First-principles data

HSEsol+SOC run on C3HBrTe3 (P21/c), at 4 GPa finished: calculated smallest direct gap = 1.384 eV
rMS-RPBEl run on Al3B4P5As2 (Imm2) (remark: doubtful: the gap is so narrow that the bands may be crossed or inverted) finished: calculated smallest direct gap = 0.061 eV
rSCAN run on ZnAl2Se2S2 (P-4) finished: calculated smallest direct gap = 3.126 eV
PBE0 run on ScGaAl2O6 (P-3m1), +3% [0001] uniaxial strain finished: calculated smallest direct gap = 5.881 eV
rev-vdW-DF2 run on C7H5P (Pc) finished: calculated smallest direct gap = 3.179 eV
r2SCAN run on monoclinic BaBiO3 (C2/m), +3% [001] uniaxial strain finished: calculated smallest direct gap = 1.228 eV
PBEsol run on C6N6O3 (P2_1/c), under 4 GPa pressure finished: calculated smallest direct gap = 3.504 eV
PBE0+SOC run on C16H12N8O2 (P-1) finished: calculated smallest direct gap = 3.638 eV
DD-RSH-CAM run on C19H14F6N2 (P-1), under 1 GPa pressure finished: calculated smallest direct gap = 4.428 eV
mBJ run on La3AlO6 (R-3), under 9 GPa pressure finished: calculated smallest direct gap = 4.269 eV
PBE0 run on YScTl2Se4 (P2/m) finished: calculated smallest direct gap = 2.271 eV
DD-PBE0 run on MgAl2GeO6 (R3) finished: calculated smallest direct gap = 7.597 eV
r²SCAN+D3(BJ) run on ordered Zr0.75Ti0.25S2 (R-3m), under 3 GPa pressure finished: calculated smallest direct gap = 0.380 eV
HSE06 run on Ag4Zn2SnSiO8 (P1), under biaxial strain of -1.6% in the (100) plane finished: calculated smallest direct gap = 1.676 eV, energy relative to the unstrained cell = 2.896 meV/atom, mean in-plane stress, positive in tension = -1.883 GPa
HSE06 run on Y2AsPO6 (R3m) finished: calculated smallest direct gap = 4.893 eV
r²SCANh run on AlB3N3P (P-6m2) finished: calculated smallest direct gap = 1.135 eV, median energy of the optical transitions = 6.588 eV
GW (G0W0 from PBEsol) run on Ag2PbSiO4 (I-4), at 8 GPa finished: calculated smallest direct gap = 2.233 eV
HSE06 run on ordered In0.25Ga0.75P (P3m1), under biaxial strain of -3% in the (10-10) plane finished: calculated smallest direct gap = 1.392 eV
HSE06+D3(BJ) run on Hf2Sn3S10 (P-3m1) finished: calculated smallest direct gap = 2.499 eV
PBEsol run on Hf3Si4C7 (R3m), fixed Ti3Si4C7 cell finished: calculated smallest direct gap = 0.820 eV
HSE06 run on Mg2SnCdSe4 (C2/m), +1.5% biaxial strain in the (010) plane finished: calculated smallest direct gap = 2.152 eV, energy relative to the unstrained cell = 3.480 meV/atom, mean in-plane stress, positive in tension = 1.662 GPa
HSEsol run on ScSbSe3 (Cc) finished: calculated smallest direct gap = 1.267 eV
B3PW91 run on CsPo (Pbam) finished: calculated smallest direct gap = 1.895 eV
HSE06 run on SrPbGeSe4 (Ama2) finished: calculated smallest direct gap = 2.350 eV, median energy of the optical transitions = 5.223 eV
PBEsol+U run on anatase-type ZrO2 finished: calculated smallest direct gap = 4.099 eV [lab value: ZrO2 (monoclinic, P21/c): smallest direct gap 5.3 eV (electron energy loss spectroscopy)]
HSE06 run on Sr2CdBi2 (Cmc2_1), fixed Sr2MgBi2 cell finished: calculated smallest direct gap = 0.480 eV
PBE0@PBE run on Sb2STe2 (Cm), under 3 GPa pressure finished: calculated smallest direct gap = 1.100 eV
PBEsol run on GaAl3BP5 (R3m), fixed GaAl3BAs5 cell finished: calculated smallest direct gap = 0.702 eV
HSE06 run on Rb2TlPO4 (Imm2) finished: calculated smallest direct gap = 5.154 eV, median energy of the optical transitions = 11.58 eV
HSE06 run on SiSn (P3m1), -2.25% biaxial strain in the (0001) plane, other dimensions held finished: calculated smallest direct gap = 1.361 eV
HSE06+D3(BJ) run on C6H4Br2O2Se (Pc), under 1.5 GPa pressure finished: calculated smallest direct gap = 4.032 eV
DD-RSH-CAM run on BaMgSn2O6 (R3) finished: calculated smallest direct gap = 5.042 eV